Computed values

| crystal | space group | lab value | method | V/N [Å³ per atom] |
|---|---|---|---|---|
| ordered Zr0.5Ti0.5Ni2 | #216 | - | r2SCAN | 13.0 |
| RbIBr2 | #194 | - | r2SCAN+rVV10 | 52.3 |
| Rb3GdV2O8 | #164 | - | r2SCAN | 17.7 |
| C13H14N4O3S | P-1 | - | r2SCAN+rVV10 | 9.6 |
| Ca2MgAu4Si3 | #115 | - | r2SCAN | 19.5 |
| Tl4SrCl6 | R-3c | - | r2SCAN+rVV10 | 30.8 |
| ZrIr5Al4 | #123 | - | r2SCAN | 14.2 |
| TmCr2Si2 | #139 | - | r2SCAN | 16.5 |
| Tl2NiHfO6 | #146 | - | r2SCAN+U | 12.5 |
| VFeIr2 | #123 | - | r2SCAN | 13.4 |
| Y2Ni12As7 | #174 | - | r2SCAN | 13.6 |
| Heusler Pd2MnSb | - | volume = 16.57 Å³/atom (diffraction) | r2SCAN | 16.7 |
| Pt8SiB2 | #12 | - | r2SCAN | 14.2 |
| Zr8NS2 | #12 | - | r2SCAN | 18.9 |
| CaBeAsF | #129 | - | r2SCAN | 15.5 |
| Cs2Hg3Br8 | #8 | - | r2SCAN+rVV10 | 36.6 |